Calculated properties

r²SCAN gives orthorhombic WSnO4 (under biaxial strain of +1% in the (001) plane) an atomic volume of 13.9 Å3/atom. Experiment gives unstrained WSnO4 (Pnna) a volume of 13.65 Å³/atom (diffraction).

GGA-PBEsol predicts that ScRhCuSi (space group F-43m) has an atomic volume of 14.0 Å3/atom.